PBEsol run on HfNbCN (P4/mmm) (remark: without LO-TO splitting) finished: highest optical phonon frequency at Γ = 593 cm⁻¹
SevenNet-l3i5+D3(BJ) (machine-learned potential) run on AlB₅N₆ (P6̄m2) finished: volume per atom = 11.1 Å3/atom
PBE run on Pt₂Ru₃ (I4/mmm), -0.8% (001) biaxial strain finished: volume per atom = 14.4 Å3/atom
PBEsol run on LiBe2CdGe (P4/nmm) (remark: doubtful) finished: N(E) within ~0.2 eV of E_F = 0.343 states/eV per atom
PBEsol run on FePtPd₂ (Fm3̄m), under an applied pressure of 6 GPa finished: a-axis lattice constant = 6.065 Å, theoretical density = 13.81 g/cm3, mean nearest-neighbour distance = 2.626 Å, shortest Fe–neighbor distance in the first coordination shell = 2.626 Å, first-shell Fe bond distance (max.) = 2.626 Å, (V − V_0)/V_0 = -2.680 %
PET-MAD-S 1.6 (machine-learned potential) run on Tl₂Y₂S₃O (Pm), +1% (001) biaxial strain finished: volume per atom = 25.0 Å3/atom
PBEsol run on TiRh (P6̄m2), same cell size and shape as TiCo finished: mean nearest-neighbour distance = 2.486 Å, average nearest-neighbor distance at the 12-coordinate Rh site = 2.654 Å
LDA run on In5AlPSb5 (Cm), +2% uniaxial strain along [100] finished: first-shell P bond distance (max.) = 2.625 Å, mean lateral strain ε_lat = -0.670 %
PBE run on Sc3GaN4 (I4/mmm) finished: theoretical lowest direct bandgap = 0.594 eV
PBE run on PbSi5N8 (R-3m), +1.5% biaxial strain in the (0001) plane, other dimensions held finished: mean in-plane stress (negative in compression) = 8.909 GPa
LDA run on boron nitride (Fmm2), -1.2% (010) biaxial strain finished: lowest zone-centre optic mode frequency (negative when imaginary) = 719.0 cm⁻¹
PBE0@PBE run on AlBN₂ (P3̄m1), under an applied pressure of 0.5 GPa finished: theoretical lowest direct bandgap = 4.190 eV
r²SCAN run on ReO3-type tungsten trioxide, -1.2% uniaxial deformation along [111] finished: volume per atom = 13.8 Å3/atom; vs observed: unstrained WO3 (P21/c): volume 13.24 Å³/atom (diffraction)
PBEsol run on GeSiN₂O (P1), P1 chemical order, 64% hetero-pairs finished: enthalpy of formation = -1.20 eV per atom
PBE+D3(BJ)-ATM run on A-type yttrium oxide (P3̄m1) finished: volume per atom = 13.5 Å3/atom; vs observed: Y2O3 (Ia-3): volume 14.87 Å³/atom (diffraction)
rev-vdW-DF2 run on Sc2Ge2Te5 (P-3m1) finished: hole effective mass (harmonic mean over directions) = 0.629 mₑ
PET-OMat-S (machine-learned potential) run on W2NbCrN4 (P3m1), -1% biaxial strain in the (0001) plane finished: volume per atom = 9.9 Å3/atom
LDA run on YGa₂AlN₄ (Pm), -2.4% (001) biaxial strain finished: volume per atom = 12.0 Å3/atom
PBE+U run on Ca₇CoPt₂O₁₂ (C2) finished: max. atomic spin moment m_s = 2.690 Bohr magnetons
PET-OMat-S (machine-learned potential) run on sodium (I4/mmm) finished: single-crystal elastic constant C44 = 5.61 GPa, Hill-averaged Poisson ratio = 0.351; vs observed: Na (bcc, Im-3m): Poisson's ratio 0.34 (298 K)
optB88-vdW run on LuAlHfO₅ (Amm2), under an applied pressure of 4 GPa finished: theoretical bandgap energy = 3.56 eV
r²SCAN run on AgCuNiSn (R3m), under an applied pressure of 5 GPa finished: N(E) within ~0.2 eV of E_F = 0.384 states/eV per atom
PBE run on hafnium silicate (F4̄3m) (remark: doubtful) finished: a-axis lattice constant = 8.244 Å, average nearest-neighbor distance at the 4-coordinate Hf site = 1.937 Å
PBE+U run on Li₄Ag₃VO₆ (R3) finished: volume per atom = 12.5 Å3/atom